{"compound": "Sc5Pd2", "space_group": "No. 15", "method": "r2SCAN meta-GGA", "remark": "the magnetic order is undecided", "maximum magnetic moment on an individual atom [μ_B]": 0.16, "spontaneous magnetization [T]": 0.11, "magnitude of the spin polarization at the Fermi level [%]": 3, "energy by which FM order is favored over the best competing order [meV per magnetic atom]": 0.0}
{"compound": "Tl2PdF5", "space_group": "No. 123", "method": "r2SCAN meta-GGA", "maximum magnetic moment on an individual atom [μ_B]": 0.41, "spontaneous magnetization [T]": 0.00, "energy by which FM order is favored over the best competing order [meV per magnetic atom]": -56}
{"compound": "AgPd3S4", "space_group": "No. 223", "method": "r2SCAN+rVV10", "remark": "the magnetic order is undecided", "maximum magnetic moment on an individual atom [μ_B]": 0.05, "spontaneous magnetization [T]": 0.02, "magnitude of the spin polarization at the Fermi level [%]": 19, "energy by which FM order is favored over the best competing order [meV per magnetic atom]": 2}
{"compound": "CrAs", "space_group": "No. 194", "method": "r2SCAN meta-GGA", "maximum magnetic moment on an individual atom [μ_B]": 2.84, "spontaneous magnetization [T]": 0.00, "magnitude of the spin polarization at the Fermi level [%]": 0.00, "energy by which FM order is favored over the best competing order [meV per magnetic atom]": -26, "expt.": "CrAs (MnP type, Pnma): ordered moment = 1.7 μB (for Cr, double-helical magnetic order); CrAs (zincblende, F-43m): saturation magnetisation = 0.704 T"}
{"compound": "MnFe2Co", "space_group": "F-43m", "method": "r2SCAN meta-GGA", "maximum magnetic moment on an individual atom [μ_B]": 3.30, "spontaneous magnetization [T]": 2.55, "magnitude of the spin polarization at the Fermi level [%]": 74, "energy by which FM order is favored over the best competing order [meV per magnetic atom]": 92}
{"compound": "C14 Ta2Ni3Si", "method": "r2SCAN meta-GGA", "maximum magnetic moment on an individual atom [μ_B]": 0.57, "spontaneous magnetization [T]": 0.44, "magnitude of the spin polarization at the Fermi level [%]": 5, "energy by which FM order is favored over the best competing order [meV per magnetic atom]": 17}
{"compound": "Ni2CrO2(BO3)", "space_group": "No. 55", "method": "r2SCAN+U", "maximum magnetic moment on an individual atom [μ_B]": 2.44, "spontaneous magnetization [T]": 0.00, "energy by which FM order is favored over the best competing order [meV per magnetic atom]": -22}
{"compound": "DyCrTeO6", "space_group": "No. 163", "method": "r2SCAN+U", "remark": "4f moments left out", "maximum magnetic moment on an individual atom [μ_B]": 2.42, "spontaneous magnetization [T]": 0.00, "energy by which FM order is favored over the best competing order [meV per magnetic atom]": -5}
{"compound": "Co2AlB2", "space_group": "No. 65", "method": "r2SCAN meta-GGA", "maximum magnetic moment on an individual atom [μ_B]": 0.54, "spontaneous magnetization [T]": 0.00, "magnitude of the spin polarization at the Fermi level [%]": 0.00, "energy by which FM order is favored over the best competing order [meV per magnetic atom]": -7}
{"compound": "Zr3Cd2O", "space_group": "No. 213", "method": "r2SCAN meta-GGA", "remark": "the magnetic order is undecided", "maximum magnetic moment on an individual atom [μ_B]": 0.09, "spontaneous magnetization [T]": 0.07, "magnitude of the spin polarization at the Fermi level [%]": 8, "energy by which FM order is favored over the best competing order [meV per magnetic atom]": 4}
{"compound": "Mn5Ga2Si", "space_group": "Cmcm", "method": "r2SCAN meta-GGA", "remark": "the magnetic order is undecided", "maximum magnetic moment on an individual atom [μ_B]": 3.64, "spontaneous magnetization [T]": 0.00, "magnitude of the spin polarization at the Fermi level [%]": 0.00, "energy by which FM order is favored over the best competing order [meV per magnetic atom]": -3}
{"compound": "SrCuMg14O16", "space_group": "No. 47", "method": "r2SCAN+U", "maximum magnetic moment on an individual atom [μ_B]": 0.67, "spontaneous magnetization [T]": 0.00, "energy by which FM order is favored over the best competing order [meV per magnetic atom]": -25}
{"compound": "Pd5Au3", "space_group": "C222", "method": "r2SCAN meta-GGA", "remark": "the magnetic order is undecided", "maximum magnetic moment on an individual atom [μ_B]": 0.14, "spontaneous magnetization [T]": 0.04, "magnitude of the spin polarization at the Fermi level [%]": 34, "energy by which FM order is favored over the best competing order [meV per magnetic atom]": 0.0}
{"compound": "La6Pt4Bi", "space_group": "Cmcm", "method": "r2SCAN meta-GGA", "remark": "the magnetic order is undecided", "maximum magnetic moment on an individual atom [μ_B]": 0.08, "spontaneous magnetization [T]": 0.02, "magnitude of the spin polarization at the Fermi level [%]": 1}
{"compound": "ZrWO4", "space_group": "No. 141", "method": "r2SCAN+U", "maximum magnetic moment on an individual atom [μ_B]": 1.13, "spontaneous magnetization [T]": 0.37, "energy by which FM order is favored over the best competing order [meV per magnetic atom]": 2}
{"compound": "FeCo3Al2", "space_group": "P4/mmm", "method": "r2SCAN meta-GGA", "maximum magnetic moment on an individual atom [μ_B]": 3.03, "spontaneous magnetization [T]": 0.89, "magnitude of the spin polarization at the Fermi level [%]": 40, "energy by which FM order is favored over the best competing order [meV per magnetic atom]": 21}
{"compound": "CaMn2O4", "space_group": "No. 14", "method": "r2SCAN+U", "maximum magnetic moment on an individual atom [μ_B]": 3.27, "spontaneous magnetization [T]": 0.00, "energy by which FM order is favored over the best competing order [meV per magnetic atom]": -66.8, "expt.": "CaMn2O4 (orthorhombic, Pbcm): ordered moment = 3.6 μB (for Mn, 4.2 K)"}
{"compound": "Sc6O", "space_group": "No. 162", "method": "r2SCAN meta-GGA", "maximum magnetic moment on an individual atom [μ_B]": 0.19, "spontaneous magnetization [T]": 0.00, "magnitude of the spin polarization at the Fermi level [%]": 0.00, "energy by which FM order is favored over the best competing order [meV per magnetic atom]": -4}
{"compound": "Ti5Se8", "space_group": "C2/m", "method": "r2SCAN+rVV10", "remark": "the magnetic order is undecided", "maximum magnetic moment on an individual atom [μ_B]": 0.49, "spontaneous magnetization [T]": 0.00, "magnitude of the spin polarization at the Fermi level [%]": 0.00, "energy by which FM order is favored over the best competing order [meV per magnetic atom]": -3}
{"compound": "Co2FeO4", "space_group": "No. 74", "method": "r2SCAN+U", "maximum magnetic moment on an individual atom [μ_B]": 3.98, "spontaneous magnetization [T]": 0.33, "energy by which FM order is favored over the best competing order [meV per magnetic atom]": -79, "expt.": "Co2FeO4 (spinel, Fd-3m): saturation moment per atom = 0.14 μB (0 K)"}
{"compound": "Ba4Zn3Ga5", "space_group": "P-6m2", "method": "r2SCAN meta-GGA", "remark": "the magnetic order is undecided", "maximum magnetic moment on an individual atom [μ_B]": 0.06, "spontaneous magnetization [T]": 0.00, "magnitude of the spin polarization at the Fermi level [%]": 8}
{"compound": "La3GdO", "space_group": "No. 221", "method": "r2SCAN+rVV10", "maximum magnetic moment on an individual atom [μ_B]": 7.82, "spontaneous magnetization [T]": 0.00, "magnitude of the spin polarization at the Fermi level [%]": 0.00, "energy by which FM order is favored over the best competing order [meV per magnetic atom]": -133}
{"compound": "Ag3ZnF6", "space_group": "P21/c", "method": "r2SCAN meta-GGA", "remark": "the magnetic order is undecided", "maximum magnetic moment on an individual atom [μ_B]": 0.51, "spontaneous magnetization [T]": 0.09}
{"compound": "GdTaO4", "space_group": "No. 13", "method": "HSE06 hybrid DFT", "remark": "the magnetic order is undecided", "maximum magnetic moment on an individual atom [μ_B]": 6.88, "spontaneous magnetization [T]": 0.00, "energy by which FM order is favored over the best competing order [meV per magnetic atom]": -1, "expt.": "GdTaO4 (C2/c): saturation moment per atom = 1.147 μB (powder, saturating magnetisation at 2 K and 9 T)"}
{"compound": "zircon-type YCrO4", "method": "r2SCANh", "maximum magnetic moment on an individual atom [μ_B]": 0.77, "spontaneous magnetization [T]": 0.00, "energy by which FM order is favored over the best competing order [meV per magnetic atom]": -2}
{"compound": "CuCrHfSe4", "space_group": "No. 74", "method": "r2SCAN meta-GGA", "maximum magnetic moment on an individual atom [μ_B]": 2.95, "spontaneous magnetization [T]": 0.00, "energy by which FM order is favored over the best competing order [meV per magnetic atom]": -10}
{"compound": "Ba3Fe2O6", "space_group": "No. 139", "method": "r2SCAN meta-GGA", "maximum magnetic moment on an individual atom [μ_B]": 3.57, "spontaneous magnetization [T]": 0.00, "energy by which FM order is favored over the best competing order [meV per magnetic atom]": -227}
{"compound": "AlTi2O5", "space_group": "No. 63", "method": "HSE06 hybrid DFT", "maximum magnetic moment on an individual atom [μ_B]": 0.62, "spontaneous magnetization [T]": 0.00, "energy by which FM order is favored over the best competing order [meV per magnetic atom]": -4}
{"compound": "FeIn2S4", "space_group": "No. 164", "method": "r2SCAN+rVV10", "remark": "the magnetic order is undecided", "maximum magnetic moment on an individual atom [μ_B]": 3.46, "spontaneous magnetization [T]": 0.00}
{"compound": "ThCo2Sn2", "space_group": "No. 129", "method": "r2SCAN meta-GGA", "maximum magnetic moment on an individual atom [μ_B]": 1.36, "spontaneous magnetization [T]": 0.00, "magnitude of the spin polarization at the Fermi level [%]": 0.00}
{"compound": "Dy4CoCu3", "space_group": "No. 25", "method": "r2SCAN meta-GGA", "remark": "4f moments left out; the magnetic order is undecided", "maximum magnetic moment on an individual atom [μ_B]": 1.23, "spontaneous magnetization [T]": 0.00, "magnitude of the spin polarization at the Fermi level [%]": 0.00, "energy by which FM order is favored over the best competing order [meV per magnetic atom]": -3}
{"compound": "Y2MoRu3", "space_group": "No. 166", "method": "r2SCAN+rVV10", "remark": "the magnetic order is undecided", "maximum magnetic moment on an individual atom [μ_B]": 0.30, "spontaneous magnetization [T]": 0.08, "magnitude of the spin polarization at the Fermi level [%]": 8, "energy by which FM order is favored over the best competing order [meV per magnetic atom]": 0.0}